Simulation summary

## normal spinel Mg2TiO4, at 7.5 GPa
PBEsol results
calculated direct band gap: 4.666 eV

## 1T-ZrSe2
r²SCAN+D3(BJ) results
compression modulus: 34 GPa

## SrFCl (P4/nmm), in the SrFBr lattice
PBE results
lowest zone-center optical phonon frequency (negative if imaginary): 84.10 1/cm
⟨ε∞⟩: 2.723
n∞ (orientational average): 1.650
birefringence (ne − no): -0.032
experiment: unstrained SrFCl (P4/nmm): electronic permittivity 2.645 (along c), refractive index 1.651 (at 589 nm, middle principal value)

## HfZrSe3Te, 2D sheet, ε_biax = +1% in plane
r²SCAN results
ionization energy: 5.20 eV

## MgTl2FeF6 (Cmmm)
PBE+U results
a-axis length: 5.874 Å
b lattice parameter: 5.956 Å
unit-cell edge length c: 8.459 Å

## VSSe, sheet, on the lattice of MoSSe
HSEsol results
maximum spin magnetic moment on a single atom: 1.152 μB

## MoRu3 (P63/mmc)
r²SCAN results
cell volume per atom: 14.0 Å^3/atom

## 2H β-GaSe
PBE+D3(BJ) results
GH: 18.77 GPa
aggregate Young's modulus Y (VRH): 46.80 GPa
C11: 92.43 GPa
C12: 23.79 GPa
C13: 9.64 GPa

## NbWMoSi6 (Fmm2), +2.4% biaxial strain in the (001) plane, other dimensions held
r²SCAN results
mean nearest-neighbour distance: 2.633 Å
shortest Nb nearest-neighbour distance: 2.658 Å
longest Nb bond length in the first coordination shell: 2.720 Å

## NbTi3Si4 (Pmmm)
r²SCAN results
electronic density of states near the Fermi level (within about 0.2 eV): 0.563 states/eV per atom

## CaVSnO5 (C2/c)
PBE+U results
total magnetic moment per atom: 0.12 μ_B/atom

## SnSi2 (I4/mmm), -2.25% biaxial strain parallel to (110), zero out-of-plane strain
AM05 results
electronic density of states near the Fermi level (within about 0.2 eV): 0.450 states/eV per atom
mean Fermi speed: 13.02 10⁵ m/s

## Hf5SnN6 (C2/m)
PET-OMat-S (machine-learned potential) results
GH: 90.24 GPa
aggregate Young's modulus Y (VRH): 237.1 GPa
polycrystalline Poisson's ratio ν (Hill average): 0.313
aggregate compressional wave velocity VP: 5.208 km s⁻¹
polycrystalline transverse sound velocity: 2.715 km s⁻¹
ΘD (elastic): 391.0 K

## Zn2SnGeO6 (R3), uniaxial [0001] strain of +3%
PBEsol results
orientationally averaged effective hole mass (harmonic average): 2.037 m₀
ΔE vs. the undeformed cell: 6.188 meV/atom
uniaxial tensile stress (negative in compression): 6.559 GPa

## Ag2BiSbS4 (C2/m)
PBE results
remark: doubtful: it includes the strain energy of another functional's geometry
E_form: -0.17 eV/atom

## CdHgS2 (P3m1)
PBE results
lowest zone-center optical phonon frequency (negative if imaginary): 32.14 1/cm